According to HSE06 hybrid DFT, ordered Mg$_{0.5}$Zn$_{0.5}$O [R$\bar{3}$m, no. 166] (temperature: 300) has a lattice thermal conductivity in its best direction at 300 K by the Boltzmann equation in HSE06 of 11.63 W/(m K), a mean lattice thermal conductivity with one isotope of each element at 300 K by the Boltzmann equation in HSE06 of 11.21 W/(m K), a share of the heat-carrying phonons' scattering that is by four-phonon collisions at 300 K by the Boltzmann equation in HSE06 of 10.6 %, a free path beyond which half of the heat is carried at 300 K by the Boltzmann equation in HSE06 of 17.7 nm, a lattice thermal conductivity along a at 300 K by the Boltzmann equation in HSE06 of 11.63 W/(m K) and a lattice thermal conductivity along b at 300 K by the Boltzmann equation in HSE06 of 11.63 W/(m K).
According to HSE06 hybrid DFT, alpha-aluminum fluoride [R$\bar{3}$c, no. 167] (temperature: 300) has a lattice thermal conductivity in its best direction at 300 K by the Boltzmann equation in HSE06 of 20.27 W/(m K), a mean lattice thermal conductivity with one isotope of each element at 300 K by the Boltzmann equation in HSE06 of 17.98 W/(m K), a share of the heat-carrying phonons' scattering that is by four-phonon collisions at 300 K by the Boltzmann equation in HSE06 of 8.7 %, a free path beyond which half of the heat is carried at 300 K by the Boltzmann equation in HSE06 of 9.3 nm, a lattice thermal conductivity along a at 300 K by the Boltzmann equation in HSE06 of 16.83 W/(m K) and a lattice thermal conductivity along b at 300 K by the Boltzmann equation in HSE06 of 16.83 W/(m K). In experiments on AlF3 (phase not stated), the thermal conductivity is 0.31 W/(m K) (cross-plane, 0.194-0.544 um film on sapphire).
According to HSE06 hybrid DFT, BeAl$_{2}$S$_{4}$ [Fd$\bar{3}$m, no. 227] (temperature: 300) has a lattice thermal conductivity in its best direction at 300 K by the Boltzmann equation in HSE06 of 15.33 W/(m K), a mean lattice thermal conductivity with one isotope of each element at 300 K by the Boltzmann equation in HSE06 of 15.47 W/(m K), a share of the heat-carrying phonons' scattering that is by four-phonon collisions at 300 K by the Boltzmann equation in HSE06 of 3.9 %, a free path beyond which half of the heat is carried at 300 K by the Boltzmann equation in HSE06 of 53.0 nm, a lattice thermal conductivity along a at 300 K by the Boltzmann equation in HSE06 of 15.33 W/(m K) and a lattice thermal conductivity along b at 300 K by the Boltzmann equation in HSE06 of 15.33 W/(m K).
According to HSE06 hybrid DFT, zinc blende magnesium sulfide (temperature: 300) has a lattice thermal conductivity in its best direction at 300 K by the Boltzmann equation in HSE06 of 42.27 W/(m K), a mean lattice thermal conductivity with one isotope of each element at 300 K by the Boltzmann equation in HSE06 of 44.82 W/(m K), a share of the heat-carrying phonons' scattering that is by four-phonon collisions at 300 K by the Boltzmann equation in HSE06 of 11.9 %, a free path beyond which half of the heat is carried at 300 K by the Boltzmann equation in HSE06 of 64.6 nm, a lattice thermal conductivity along a at 300 K by the Boltzmann equation in HSE06 of 42.27 W/(m K) and a lattice thermal conductivity along b at 300 K by the Boltzmann equation in HSE06 of 42.27 W/(m K).
According to HSE06 hybrid DFT, chalcopyrite MgSnP$_{2}$ has a lattice thermal conductivity in its best direction at 300 K by the Boltzmann equation in HSE06 of 22.43 W/(m K).
According to HSE06 hybrid DFT, Mg$_{2}$CdO$_{3}$ [P$\bar{3}$m1, no. 164] (temperature: 300) has a lattice thermal conductivity in its best direction at 300 K by the Boltzmann equation in HSE06 of 10.78 W/(m K), a mean lattice thermal conductivity with one isotope of each element at 300 K by the Boltzmann equation in HSE06 of 9.85 W/(m K), a share of the heat-carrying phonons' scattering that is by four-phonon collisions at 300 K by the Boltzmann equation in HSE06 of 7.7 %, a free path beyond which half of the heat is carried at 300 K by the Boltzmann equation in HSE06 of 13.7 nm, a lattice thermal conductivity along a at 300 K by the Boltzmann equation in HSE06 of 10.78 W/(m K) and a lattice thermal conductivity along b at 300 K by the Boltzmann equation in HSE06 of 10.78 W/(m K).
At the HSE06 hybrid DFT level, Cs$_{7}$Cu$_{7}$O$_{12}$(O$_{2}$)$_{2}$ [C2/m, no. 12] (temperature: 300) shows a lattice thermal conductivity in its best direction at 300 K by the Boltzmann equation in HSE06 of 0.70 W/(m K), a mean lattice thermal conductivity with one isotope of each element at 300 K by the Boltzmann equation in HSE06 of 0.59 W/(m K), a share of the heat-carrying phonons' scattering that is by four-phonon collisions at 300 K by the Boltzmann equation in HSE06 of 24.2 %, a free path beyond which half of the heat is carried at 300 K by the Boltzmann equation in HSE06 of 10.1 nm, a lattice thermal conductivity along a at 300 K by the Boltzmann equation in HSE06 of 0.63 W/(m K) and a lattice thermal conductivity along b at 300 K by the Boltzmann equation in HSE06 of 0.56 W/(m K).
According to HSE06 hybrid DFT, Ba3Lu2In2O9 [R3] (temperature: 300) has a lattice thermal conductivity in its best direction at 300 K by the Boltzmann equation in HSE06 of 1.95 W/(m K), a mean lattice thermal conductivity with one isotope of each element at 300 K by the Boltzmann equation in HSE06 of 1.85 W/(m K), a share of the heat-carrying phonons' scattering that is by four-phonon collisions at 300 K by the Boltzmann equation in HSE06 of 13.1 %, a free path beyond which half of the heat is carried at 300 K by the Boltzmann equation in HSE06 of 27.0 nm, a lattice thermal conductivity along a at 300 K by the Boltzmann equation in HSE06 of 1.95 W/(m K) and a lattice thermal conductivity along b at 300 K by the Boltzmann equation in HSE06 of 1.95 W/(m K).
According to HSE06 hybrid DFT, Cs2CoTeO6 [P-3m1] (temperature: 300) (remark: without scattering by spins) has a lattice thermal conductivity in its best direction at 300 K by the Boltzmann equation in HSE06 of 11.98 W/(m K), a mean lattice thermal conductivity with one isotope of each element at 300 K by the Boltzmann equation in HSE06 of 4.69 W/(m K), a lattice thermal conductivity along a at 300 K by the Boltzmann equation in HSE06 of 0.87 W/(m K), a lattice thermal conductivity along b at 300 K by the Boltzmann equation in HSE06 of 0.87 W/(m K) and a lattice thermal conductivity along c at 300 K by the Boltzmann equation in HSE06 of 11.98 W/(m K).
According to HSE06 hybrid DFT, RhNbO$_{4}$ [I4$_{1}$md, no. 109] (temperature: 300) has a lattice thermal conductivity in its best direction at 300 K by the Boltzmann equation in HSE06 of 11.26 W/(m K), a mean lattice thermal conductivity with one isotope of each element at 300 K by the Boltzmann equation in HSE06 of 10.79 W/(m K), a share of the heat-carrying phonons' scattering that is by four-phonon collisions at 300 K by the Boltzmann equation in HSE06 of 8.4 %, a free path beyond which half of the heat is carried at 300 K by the Boltzmann equation in HSE06 of 62.4 nm, a lattice thermal conductivity along a at 300 K by the Boltzmann equation in HSE06 of 11.26 W/(m K) and a lattice thermal conductivity along b at 300 K by the Boltzmann equation in HSE06 of 11.26 W/(m K).
According to HSE06 hybrid DFT, O3-NaScO$_{2}$ (temperature: 300) has a lattice thermal conductivity in its best direction at 300 K by the Boltzmann equation in HSE06 of 15.06 W/(m K), a mean lattice thermal conductivity with one isotope of each element at 300 K by the Boltzmann equation in HSE06 of 12.24 W/(m K), a share of the heat-carrying phonons' scattering that is by four-phonon collisions at 300 K by the Boltzmann equation in HSE06 of 9.4 %, a free path beyond which half of the heat is carried at 300 K by the Boltzmann equation in HSE06 of 14.6 nm, a lattice thermal conductivity along a at 300 K by the Boltzmann equation in HSE06 of 15.06 W/(m K) and a lattice thermal conductivity along b at 300 K by the Boltzmann equation in HSE06 of 15.06 W/(m K).
According to HSE06 hybrid DFT, CaTa$_{2}$O$_{4}$ [Pbcm, no. 57] (temperature: 300) has a lattice thermal conductivity in its best direction at 300 K by the Boltzmann equation in HSE06 of 47.91 W/(m K), a mean lattice thermal conductivity with one isotope of each element at 300 K by the Boltzmann equation in HSE06 of 35.82 W/(m K), a share of the heat-carrying phonons' scattering that is by four-phonon collisions at 300 K by the Boltzmann equation in HSE06 of 3.1 %, a free path beyond which half of the heat is carried at 300 K by the Boltzmann equation in HSE06 of 92.8 nm, a lattice thermal conductivity along a at 300 K by the Boltzmann equation in HSE06 of 47.00 W/(m K) and a lattice thermal conductivity along b at 300 K by the Boltzmann equation in HSE06 of 10.70 W/(m K).
According to HSE06 hybrid DFT, Be7O6S [R3] (temperature: 300) has a lattice thermal conductivity in its best direction at 300 K by the Boltzmann equation in HSE06 of 69.76 W/(m K), a mean lattice thermal conductivity with one isotope of each element at 300 K by the Boltzmann equation in HSE06 of 66.24 W/(m K), a share of the heat-carrying phonons' scattering that is by four-phonon collisions at 300 K by the Boltzmann equation in HSE06 of 3.3 %, a free path beyond which half of the heat is carried at 300 K by the Boltzmann equation in HSE06 of 72.2 nm, a lattice thermal conductivity along a at 300 K by the Boltzmann equation in HSE06 of 63.40 W/(m K) and a lattice thermal conductivity along b at 300 K by the Boltzmann equation in HSE06 of 63.40 W/(m K).
At the HSE06 hybrid DFT level, NbV$_{3}$O$_{8}$ [Cm, no. 8] (temperature: 300) (remark: without scattering by spins) shows a lattice thermal conductivity in its best direction at 300 K by the Boltzmann equation in HSE06 of 9.52 W/(m K), a mean lattice thermal conductivity with one isotope of each element at 300 K by the Boltzmann equation in HSE06 of 6.81 W/(m K), a lattice thermal conductivity along a at 300 K by the Boltzmann equation in HSE06 of 5.03 W/(m K), a lattice thermal conductivity along b at 300 K by the Boltzmann equation in HSE06 of 9.52 W/(m K) and a lattice thermal conductivity along c at 300 K by the Boltzmann equation in HSE06 of 5.73 W/(m K).
At the HSE06 hybrid DFT level, MgPdF$_{6}$ [R$\bar{3}$, no. 148] (temperature: 300) shows a lattice thermal conductivity in its best direction at 300 K by the Boltzmann equation in HSE06 of 9.95 W/(m K), a mean lattice thermal conductivity with one isotope of each element at 300 K by the Boltzmann equation in HSE06 of 8.17 W/(m K), a share of the heat-carrying phonons' scattering that is by four-phonon collisions at 300 K by the Boltzmann equation in HSE06 of 12.7 %, a free path beyond which half of the heat is carried at 300 K by the Boltzmann equation in HSE06 of 32.6 nm, a lattice thermal conductivity along a at 300 K by the Boltzmann equation in HSE06 of 7.19 W/(m K) and a lattice thermal conductivity along b at 300 K by the Boltzmann equation in HSE06 of 7.19 W/(m K).
According to HSE06 hybrid DFT, ZnBeTe$_{2}$ [R3m, no. 160] (temperature: 300) has a lattice thermal conductivity in its best direction at 300 K by the Boltzmann equation in HSE06 of 22.66 W/(m K), a mean lattice thermal conductivity with one isotope of each element at 300 K by the Boltzmann equation in HSE06 of 23.27 W/(m K), a share of the heat-carrying phonons' scattering that is by four-phonon collisions at 300 K by the Boltzmann equation in HSE06 of 11.3 %, a free path beyond which half of the heat is carried at 300 K by the Boltzmann equation in HSE06 of 206.1 nm, a lattice thermal conductivity along a at 300 K by the Boltzmann equation in HSE06 of 22.66 W/(m K) and a lattice thermal conductivity along b at 300 K by the Boltzmann equation in HSE06 of 22.66 W/(m K).
At the HSE06 hybrid DFT level, tungsten trioxide (WO$_{3}$) [P6, no. 168] (temperature: 300) shows a lattice thermal conductivity in its best direction at 300 K by the Boltzmann equation in HSE06 of 10.27 W/(m K), a mean lattice thermal conductivity with one isotope of each element at 300 K by the Boltzmann equation in HSE06 of 5.95 W/(m K), a share of the heat-carrying phonons' scattering that is by four-phonon collisions at 300 K by the Boltzmann equation in HSE06 of 5.4 %, a free path beyond which half of the heat is carried at 300 K by the Boltzmann equation in HSE06 of 18.9 nm, a lattice thermal conductivity along a at 300 K by the Boltzmann equation in HSE06 of 3.75 W/(m K) and a lattice thermal conductivity along b at 300 K by the Boltzmann equation in HSE06 of 3.75 W/(m K).
At the HSE06 hybrid DFT level, CuAl$_{2}$Si$_{2}$As$_{5}$ [C2, no. 5] shows a lattice thermal conductivity in its best direction at 300 K by the Boltzmann equation in HSE06 of 25.05 W/(m K).
At the HSE06 hybrid DFT level, BeTa$_{2}$SiO$_{8}$ [I$\bar{4}$m2, no. 119] (temperature: 300) shows a lattice thermal conductivity in its best direction at 300 K by the Boltzmann equation in HSE06 of 15.58 W/(m K), a mean lattice thermal conductivity with one isotope of each element at 300 K by the Boltzmann equation in HSE06 of 14.97 W/(m K), a share of the heat-carrying phonons' scattering that is by four-phonon collisions at 300 K by the Boltzmann equation in HSE06 of 4.0 %, a free path beyond which half of the heat is carried at 300 K by the Boltzmann equation in HSE06 of 61.1 nm, a lattice thermal conductivity along a at 300 K by the Boltzmann equation in HSE06 of 15.58 W/(m K) and a lattice thermal conductivity along b at 300 K by the Boltzmann equation in HSE06 of 15.58 W/(m K).
At the HSE06 hybrid DFT level, HfSnO4 [Cmmm] (temperature: 300) shows a lattice thermal conductivity in its best direction at 300 K by the Boltzmann equation in HSE06 of 47.67 W/(m K), a mean lattice thermal conductivity with one isotope of each element at 300 K by the Boltzmann equation in HSE06 of 34.29 W/(m K), a share of the heat-carrying phonons' scattering that is by four-phonon collisions at 300 K by the Boltzmann equation in HSE06 of 3.5 %, a free path beyond which half of the heat is carried at 300 K by the Boltzmann equation in HSE06 of 77.3 nm, a lattice thermal conductivity along a at 300 K by the Boltzmann equation in HSE06 of 25.35 W/(m K) and a lattice thermal conductivity along b at 300 K by the Boltzmann equation in HSE06 of 27.96 W/(m K).
At the HSE06 hybrid DFT level, KZnGa3P4 [R3m] (temperature: 300) shows a lattice thermal conductivity in its best direction at 300 K by the Boltzmann equation in HSE06 of 13.10 W/(m K), a mean lattice thermal conductivity with one isotope of each element at 300 K by the Boltzmann equation in HSE06 of 9.67 W/(m K), a share of the heat-carrying phonons' scattering that is by four-phonon collisions at 300 K by the Boltzmann equation in HSE06 of 16.0 %, a free path beyond which half of the heat is carried at 300 K by the Boltzmann equation in HSE06 of 38.6 nm, a lattice thermal conductivity along a at 300 K by the Boltzmann equation in HSE06 of 13.10 W/(m K) and a lattice thermal conductivity along b at 300 K by the Boltzmann equation in HSE06 of 13.10 W/(m K).
According to HSE06 hybrid DFT, AcZnAsO [P4/nmm] (temperature: 300) has a lattice thermal conductivity in its best direction at 300 K by the Boltzmann equation in HSE06 of 7.96 W/(m K), a mean lattice thermal conductivity with one isotope of each element at 300 K by the Boltzmann equation in HSE06 of 6.17 W/(m K), a share of the heat-carrying phonons' scattering that is by four-phonon collisions at 300 K by the Boltzmann equation in HSE06 of 5.9 %, a free path beyond which half of the heat is carried at 300 K by the Boltzmann equation in HSE06 of 22.5 nm, a lattice thermal conductivity along a at 300 K by the Boltzmann equation in HSE06 of 7.96 W/(m K) and a lattice thermal conductivity along b at 300 K by the Boltzmann equation in HSE06 of 7.96 W/(m K).
According to HSE06 hybrid DFT, Ba$_{3}$Tm$_{2}$Lu$_{2}$O$_{9}$ [R3, no. 146] (temperature: 300) has a lattice thermal conductivity in its best direction at 300 K by the Boltzmann equation in HSE06 of 1.74 W/(m K), a mean lattice thermal conductivity with one isotope of each element at 300 K by the Boltzmann equation in HSE06 of 1.45 W/(m K), a share of the heat-carrying phonons' scattering that is by four-phonon collisions at 300 K by the Boltzmann equation in HSE06 of 9.9 %, a free path beyond which half of the heat is carried at 300 K by the Boltzmann equation in HSE06 of 5.7 nm, a lattice thermal conductivity along a at 300 K by the Boltzmann equation in HSE06 of 1.30 W/(m K) and a lattice thermal conductivity along b at 300 K by the Boltzmann equation in HSE06 of 1.30 W/(m K).
At the HSE06 hybrid DFT level, Li2AgTaTe4 [P-42m] (temperature: 300) shows a lattice thermal conductivity in its best direction at 300 K by the Boltzmann equation in HSE06 of 2.69 W/(m K), a mean lattice thermal conductivity with one isotope of each element at 300 K by the Boltzmann equation in HSE06 of 1.74 W/(m K), a share of the heat-carrying phonons' scattering that is by four-phonon collisions in HSE06 at 300 K of 36 %, a free path beyond which half of the heat is carried at 300 K by the Boltzmann equation in HSE06 of 59.7 nm, a lattice thermal conductivity along a at 300 K by the Boltzmann equation in HSE06 of 1.25 W/(m K) and a lattice thermal conductivity along b at 300 K by the Boltzmann equation in HSE06 of 1.25 W/(m K).
At the HSE06 hybrid DFT level, LiPtO(AsO$_{4}$) [P$\bar{1}$, no. 2] shows a lattice thermal conductivity in its best direction at 300 K by the Boltzmann equation in HSE06 of 10.73 W/(m K).
At the HSE06 hybrid DFT level, orthorhombic perovskite scandium aluminate (temperature: 300, grain: 20) shows a lattice thermal conductivity in its best direction at 300 K by the Boltzmann equation in HSE06 of 11.76 W/(m K), a mean lattice thermal conductivity with one isotope of each element at 300 K by the Boltzmann equation in HSE06 of 10.93 W/(m K), a share of the heat-carrying phonons' scattering that is by four-phonon collisions at 300 K by the Boltzmann equation in HSE06 of 7.7 %, a free path beyond which half of the heat is carried at 300 K by the Boltzmann equation in HSE06 of 38.4 nm, a lattice thermal conductivity along a at 300 K by the Boltzmann equation in HSE06 of 10.79 W/(m K) and a lattice thermal conductivity along b at 300 K by the Boltzmann equation in HSE06 of 10.14 W/(m K).
At the HSE06 hybrid DFT level, magnesium germanium arsenide (MgGeAs$_{2}$) [Pna2$_{1}$, no. 33] (temperature: 300) shows a lattice thermal conductivity in its best direction at 300 K by the Boltzmann equation in HSE06 of 12.05 W/(m K), a mean lattice thermal conductivity with one isotope of each element at 300 K by the Boltzmann equation in HSE06 of 11.97 W/(m K), a share of the heat-carrying phonons' scattering that is by four-phonon collisions at 300 K by the Boltzmann equation in HSE06 of 9.3 %, a free path beyond which half of the heat is carried at 300 K by the Boltzmann equation in HSE06 of 151.8 nm, a lattice thermal conductivity along a at 300 K by the Boltzmann equation in HSE06 of 11.40 W/(m K) and a lattice thermal conductivity along b at 300 K by the Boltzmann equation in HSE06 of 11.78 W/(m K).
At the HSE06 hybrid DFT level, lead metatantalate (PbTa$_{2}$O$_{6}$) [Pnma, no. 62] (temperature: 300) shows a lattice thermal conductivity in its best direction at 300 K by the Boltzmann equation in HSE06 of 3.76 W/(m K), a mean lattice thermal conductivity with one isotope of each element at 300 K by the Boltzmann equation in HSE06 of 2.32 W/(m K), a share of the heat-carrying phonons' scattering that is by four-phonon collisions at 300 K by the Boltzmann equation in HSE06 of 11.1 %, a free path beyond which half of the heat is carried at 300 K by the Boltzmann equation in HSE06 of 3.5 nm, a lattice thermal conductivity along a at 300 K by the Boltzmann equation in HSE06 of 1.73 W/(m K) and a lattice thermal conductivity along b at 300 K by the Boltzmann equation in HSE06 of 3.76 W/(m K).
At the HSE06 hybrid DFT level, Fe3Al2Si3 [P-1] (temperature: 300) shows a lattice thermal conductivity in its best direction at 300 K by the Boltzmann equation in HSE06 of 15.30 W/(m K), a mean lattice thermal conductivity with one isotope of each element at 300 K by the Boltzmann equation in HSE06 of 13.96 W/(m K), a share of the heat-carrying phonons' scattering that is by four-phonon collisions at 300 K by the Boltzmann equation in HSE06 of 3.2 %, a free path beyond which half of the heat is carried at 300 K by the Boltzmann equation in HSE06 of 55.7 nm, a lattice thermal conductivity along a at 300 K by the Boltzmann equation in HSE06 of 13.20 W/(m K) and a lattice thermal conductivity along b at 300 K by the Boltzmann equation in HSE06 of 14.42 W/(m K).
According to HSE06 hybrid DFT, NaNi2O4 [P21/m] (temperature: 300) (remark: without scattering by spins, k-mesh untested) has a lattice thermal conductivity in its best direction at 300 K by the Boltzmann equation in HSE06 of 25.49 W/(m K), a mean lattice thermal conductivity with one isotope of each element at 300 K by the Boltzmann equation in HSE06 of 14.94 W/(m K), a lattice thermal conductivity along a at 300 K by the Boltzmann equation in HSE06 of 15.02 W/(m K), a lattice thermal conductivity along b at 300 K by the Boltzmann equation in HSE06 of 25.49 W/(m K) and a lattice thermal conductivity along c at 300 K by the Boltzmann equation in HSE06 of 3.91 W/(m K).
According to HSE06 hybrid DFT, SnS2 [Fd-3m] (temperature: 300) has a lattice thermal conductivity in its best direction at 300 K by the Boltzmann equation in HSE06 of 6.41 W/(m K), a mean lattice thermal conductivity with one isotope of each element at 300 K by the Boltzmann equation in HSE06 of 6.53 W/(m K), a share of the heat-carrying phonons' scattering that is by four-phonon collisions at 300 K by the Boltzmann equation in HSE06 of 4.0 %, a free path beyond which half of the heat is carried at 300 K by the Boltzmann equation in HSE06 of 113.3 nm, a lattice thermal conductivity along a at 300 K by the Boltzmann equation in HSE06 of 6.41 W/(m K) and a lattice thermal conductivity along b at 300 K by the Boltzmann equation in HSE06 of 6.41 W/(m K). In the lab, SnS2 (P-3m1) shows a thermal conductivity of 3.45 W/(m K) (nanostructure, 16 nm, in the basal plane, 295 K, microfabricated thermoelectric measurement platform).
According to HSE06 hybrid DFT, RbScS$_{2}$ [R$\bar{3}$m, no. 166] has a lattice thermal conductivity in its best direction at 300 K by the Boltzmann equation in HSE06 of 5.19 W/(m K).